DFT results

A B dopant on a N site in δ-hafnium nitride (1 out of 16) was studied in r²SCAN, where its average DOS within approximately ±0.4 eV of the Fermi level equals 0.283 states/eV per atom.
Within r²SCAN, a neutral Ni vacancy (site 5 of 5) in Mn3Co2Ni7 (P2/m) (24-atom cell, from the pure elements) is found to have a defect formation enthalpy ΔH$_f$ of 1.97 eV.
Within AM05, In$_2$O$_9$Sc$_4$ (Cm) (remark: doubtful: it includes the strain energy of another functional's geometry) is found to have a mixing enthalpy with respect to C2/m In$_2$O$_3$ and C2/m Sc$_2$O$_3$ of 25.42 meV per atom.
A S dopant on a Cl site in matlockite-type ClFSr (1 out of 8) was studied in r²SCAN, where its unit-cell edge length a equals 4.125 Å, its length of lattice vector c equals 7.047 Å, its ⟨d⟩ from the doped site to its 13 NNs equals 3.280 Å and its relative change in volume per atom equals 0.792 %.
Within r²SCAN, As$_2$SbY$_3$ (Immm) (remark: doubtful: it includes the strain energy of another functional's geometry) is found to have a mixing enthalpy with respect to Fm-3m YSb and Fm-3m YAs of 31.16 meV per atom.
the α-tellurium dioxide (001) surface (film thickness 9.3 Å) was studied in LDA, where its conduction band minimum below the vacuum level equals 3.18 eV.
the PSnSr (100) surface (P4/nmm) (film thickness 6.5 Å) was studied in r²SCAN, where its work function equals 3.32 eV.
Within PBE+D3(BJ), the (11-20) surface of MgZnO2 (R3m) (9.7 Å film) (remark: doubtful: it includes the strain energy of another functional's geometry) is found to have a surface energy of 1.65 J/m^2.
Within HSE06@PBE, the BrCs$_3$I$_2$ (110) surface (P4/mmm) (film thickness 12.5 Å) is found to have a calculated minimum vertical band gap of 4.590 eV.
ordered Mg$_3$Sb$_{1.5}$As$_{0.5}$ (Cm) was studied in PBE, where its formation energy equals -0.41 eV per atom.
the MoSi2-type PdTi$_2$ (100) surface (I4/mmm) (film thickness 4.6 Å) was studied in AM05, where its calculated VBM–CBM gap equals 0.00 eV.
ordered Sn$_{0.25}$Si$_{0.75}$ (C2/m) was studied in PBEsol, where its average volume per atom equals 23.1 Å3/atom.
The (110) surface of NaS2 (I-42d) (3.4 Å film) was studied in MACE-MPA-0 (machine-learned potential), where its surface energy equals 0.23 J/m^2.
Within HSE06, the zincblende gallium phosphide (110) surface (film thickness 11.7 Å) is found to have a VBM depth below vacuum of 5.77 eV. In experiments on the (110) surface of GaP (F-43m), the ionisation energy is 6.01 eV ((110) face).
the Al$_2$LaO$_6$Sc (100) surface (Imm2) (film thickness 10.7 Å) was studied in PBE (remark: doubtful: the cells may differ in a second way, such as a distortion that only some of them made, so their differences needn't come from the stated change), where its surface energy equals 1.04 J/m^2.
CuHFCl (R3m) was studied in SevenNet-l3i5+D3(BJ) (machine-learned potential), where its average volume per atom equals 17.9 Å3/atom.
A 2D sheet of MoSSe (Cm) (2 ML) was studied in HSE06@PBE (remark: doubtful), where its VBM depth below vacuum equals 5.38 eV.
A vanadium dopant on a Sn site (next to 3 S and 3 Se) in ordered SnS$_{1.5}$Se$_{0.5}$ (P3m1) (1 out of 8) was studied in PBE+D3(BJ), where its unit-cell edge length a equals 3.690 Å, its length of lattice vector c equals 11.56 Å, its ⟨d⟩ from the doped site to its 6 NNs equals 2.474 Å and its relative change in volume per atom equals -2.397 %.
the marcasite-type ruthenium diantimonide (100) surface (film thickness 15.0 Å) was studied in revPBE, where its work function equals 4.51 eV.
Within optB88-vdW, a 2D sheet of HfO$_3$Sn is found to have a VBM depth below vacuum of 5.62 eV.
Neutral antisite Se on the W sublattice in SSe$_3$TaW (P3m1) (supercell size: 24 atoms) was studied in optB88-vdW (remark: doubtful: the cells may differ in a second way, such as a distortion that only some of them made, so their differences needn't come from the stated change), where its average DOS within approximately ±0.4 eV of the Fermi level equals 0.473 states/eV per atom.
Within SevenNet-l3i5 (machine-learned potential), tin disulfide (SnS$_2$) (Fd-3m) is found to have an average volume per atom of 24.4 Å3/atom.
Within HSE06, Al$_8$As$_{10}$GaIn (P1) is found to have a calculated largest eigenvalue gap in the neighborhood of the Fermi level of 2.033 eV and a calculated E$_{LUMO}$ − E$_{HOMO}$ of 2.033 eV.
Within PBE, Ni$_3$SiW$_2$ Laves phase is found to have an average DOS within approximately ±0.4 eV of the Fermi level of 0.939 states/eV per atom.